Calculated properties

At the MACE-MPA-0 (machine-learned potential) level, ScBiGa2O6 (R3) shows a C44 of 51.83 GPa, a maximum zone-centre phonon frequency ω_max of the modelled cell of 617.9 cm^-1, a Poisson's ratio (Hill) of 0.312, a longitudinal wave speed cL in a polycrystal of 5.513 km/s, a polycrystalline transverse sound velocity of 2.881 km/s and a Debye temperature from elastic constants of 421.0 K. According to MACE-MPA-0 (machine-learned potential), beta-SbO2 (C2/c) has an E_form of -1.55 eV/atom. As measured, Sb2O4 (phase not stated) has a formation enthalpy of -908 kJ/mol (298 K). According to PW91, W3GeSi5 (Fmm2) has a mean density of states in a window of roughly ±0.4 eV centred on EF of 0.158 states/eV per atom. At the PET-OMAD-S (machine-learned potential) level, the (110) surface of LuAuSn (F-43m) (9.4 Å film) shows a surface energy of 1.23 J m⁻². According to r2SCAN+rVV10, a P-on-Sn substitution (P_{Sn}) in SnGe3 (P3m1) (25% P doping) has a mean density of states in a window of roughly ±0.4 eV centred on EF of 0.212 states/eV per atom. According to PBE, MnFePt6 (P4/mmm) has a cell volume per atom of 15.0 Å^3/atom. According to PBE, LaPdGa3 (I-4m2) (remark: doubtful: it includes the strain energy of another functional's geometry) has an E_form of -0.67 eV/atom. At the PBE level, the (0 1 0) facet of NbW3Ti2C6 (C2/m) (9.2 Å thick film) shows an E_vac − EF of 4.26 eV. According to PET-OMat-S (machine-learned potential), an In-on-Sn substitution (In_{Sn}) (next to 3 Ge and 1 Si) in Sn2SiGe3 (P3m1) (sublattice concentration 1/8) has a substitution energy of 0.35 eV. At the PBEsol level, Ge2Bi2S5 (Cm) shows an electron effective mass m* of 0.20 m_0. At the HSE06@PBE level, the (0 1 0) facet of Sn2GeSeTe2 (P21/m) (4.3 Å thick film) shows a calculated band gap of 1.26 eV. According to AM05, neutral Ge on the Pt site (Ge_{Pt}) (next to 2 Ge, 6 Pt and 2 Si) in Pt8GeSi3 (C2/m) (24-atom supercell, elemental reference states) (remark: doubtful: it includes the strain energy of another functional's geometry) has a ΔEf of 2.07 eV. At the PBEsol level, the neutral Pd vacancy (V_{Pd}) in CaPd2P2 (I4/mmm) (25-atom simulation cell) shows a mean density of states in a window of roughly ±0.4 eV centred on EF of 0.373 states/eV per atom. According to WC, the (100) surface of epsilon-Ag3Sn (Pmmn) (4.8 Å film) has a mean density of states in a window of roughly ±0.2 eV centred on EF of 0.514 states/eV per atom. According to PBEsol, a N-on-O substitution (N_{O}) in eta-Zr4Pd2O (sublattice concentration 1/4) has a unit-cell parameter a of 12.38 Å, an average of the 6 shortest interatomic distances from the doping site of 2.267 Å and a relative change in volume per atom of 0.018 %. According to r²SCAN, a P-on-Ge substitution (P_{Ge}) in Si2CGe (Pmc21) (25% P doping) has a mean density of states in a window of roughly ±0.4 eV centred on EF of 0.162 states/eV per atom. At the PBEsol level, a Pb-on-Na substitution (Pb_{Na}) in NaScO2 (R-3m) (biaxial ε∥ = +4.5% on (0001), doping level 1/7) shows a substitution energy of 3.95 eV. According to HSE03, As substituting for Se in MoSSe (P-6m2) (1 in 8) has a calculated maximum bandgap in the neighbourhood of the Fermi energy of 0.421 eV and a calculated HOMO-LUMO energy gap ΔEHL of 0.000 eV. In experiments on MoSSe (Janus 1H monolayer, P3m1), the optical gap is 1.75 eV (monolayer, 77 K, photoluminescence). At the rev-vdW-DF2 level, the (10-10) surface of HfN (P63/mmc) (10.8 Å film) (remark: doubtful: it includes the strain energy of another functional's geometry) shows a surface energy of 2.47 J m⁻². At the PBEsol level, the neutral Al vacancy (V_{Al}) in CoNi3Al4 (Im-3m) (32-atom simulation cell) shows a mean outward relaxation of the nearest neighbours around the defect of -0.010 Å and a displacement d_max of the most displaced host atom of 0.036 Å. At the WC level, Li3TlTeSe2 (P4/mmm) shows a mean density of states in a window of roughly ±0.4 eV centred on EF of 0.288 states/eV per atom. According to r²SCAN, AlGa2PAs2 (P1) (remark: doubtful: it includes the strain energy of another functional's geometry) has an E_form of -0.53 eV/atom. According to r2SCAN+D3(BJ), a two-dimensional structure of BiSb3Se2Te4 (Cm) (2L) (remark: doubtful) has an electron affinity χ of 4.37 eV. At the revPBE+D3(BJ) level, a neutral Sn vacancy (site 5 of 5) in SiSn (Cm) (30-atom cell) shows a mean density of states in a window of roughly ±0.4 eV centred on EF of 0.192 states/eV per atom.